Compound & Space group & Case & Functional & Volume per atom [Å^3/atom] & experiment \\
\hline
triclinic C9H11ClN2O & P-1, #2 & 1 GPa & r²SCAN+D3(BJ) & 9.1 & C9H11ClN2O (P-1) at ambient pressure: volume 10.41 Å³/atom (293 K, diffraction) \\